Calculations on Al2InB3As6 (Cm) with PET-OMat-S (machine-learned potential) yield a volume of 19.5 Å³/atom. Calculations on CuAl2-type CrSb2 (I4/mcm) with MACE-MPA-0 (machine-learned potential) yield a volume of 21.0 Å³/atom. Experiment gives CrSb2 (Pnnm) a volume of 22.59 Å³/atom (diffraction). With r2SCAN, we obtain for monoclinic ordered Sn₀.₃₇₅Si₀.₃₇₅Ge₀.₂₅ (Cm, No. 8) a volume of 26.0 Å³/atom. With PET-OMat-S (machine-learned potential), we obtain for SnGe5 (Imm2) a volume of 25.9 Å³/atom. Calculations on InGa3N2As2 (Fmm2) with PBEsol yield a volume of 17.5 Å³/atom. With PBEsol, we obtain for alpha-Cr a volume of 11.2 Å³/atom. In experiments on it, the volume is 11.99 Å³/atom (diffraction). Calculations on cubic ordered Cd₀.₇₅Zn₀.₂₅Te (P-43m, No. 215) with Stillinger-Weber (force field) yield a volume of 32.5 Å³/atom. With PBE+D3(BJ), we obtain for MgHgI4 (P21/m) a volume of 39.8 Å³/atom. Calculations on tetragonal Au1 Pb4 Pd1 (I422, No. 97) with RPBE yield a volume of 26.8 Å³/atom. With PBEsol, we obtain for tetragonal Co3 Ru3 Ta1 Ti1 (P4mm, No. 99) a volume of 12.7 Å³/atom. With PBEsol+U, we obtain for tetragonal ordered Hf₀.₅Ti₀.₅O₂ (I4₁/a, No. 88) a volume of 10.5 Å³/atom. Calculations on LiAgSnAs2 (P-4m2) with PBE yield a volume of 23.7 Å³/atom. Calculations on tetragonal ordered Hf₀.₅Ti₀.₅C (P4/mmm, No. 123) with PBEsol yield a volume of 11.2 Å³/atom. With LDA, we obtain for orthorhombic La3 Sn7 (Cmmm, No. 65) a volume of 26.7 Å³/atom. When it is measured, the volume is 28.15 Å³/atom (293 K, diffraction). With PBEsol, we obtain for Fe (Fm-3m) (remark: doubtful) a volume of 9.9 Å³/atom. Experiment gives it a volume of 11.58 Å³/atom (diffraction). Calculations on tetragonal Pd1 Zn1 Zr2 (P4/mmm, No. 123) with PBEsol yield a volume of 17.9 Å³/atom. Calculations on hexagonal GaN with PET-OMAD-S+D3(BJ) (machine-learned potential) yield a volume of 11.2 Å³/atom. When GaN (P63mc) is measured, the volume is 11.52 Å³/atom (diffraction). Calculations on VMoN2 (P63/mmc) with PET-OMat-S (machine-learned potential) yield a volume of 9.3 Å³/atom. Calculations on monoclinic Cd2 Mg1 Se4 Zn1 (Pm, No. 6) with PBEsol yield a volume of 26.2 Å³/atom. Calculations on trigonal Al4 As3 P4 Sb1 Tl4 (P3m1, No. 156) with PBE yield a volume of 26.7 Å³/atom. Calculations on orthorhombic Ge1 Zr1 (Pnma, No. 62) with LDA yield a volume of 17.9 Å³/atom. Calculations on trigonal S1 Se1 Zr1 (P3m1, No. 156) with PET-MAD-S 1.6+D3(BJ) (machine-learned potential) yield a volume of 24.0 Å³/atom. With PBEsol, we obtain for orthorhombic P4 Sr3 (Fdd2, No. 43) a volume of 25.1 Å³/atom. Experiment gives it a volume of 25.90 Å³/atom (diffraction). Calculations on Sc3Al2N5 (C2/m) with MACE-MPA-0 (machine-learned potential) yield a volume of 10.4 Å³/atom.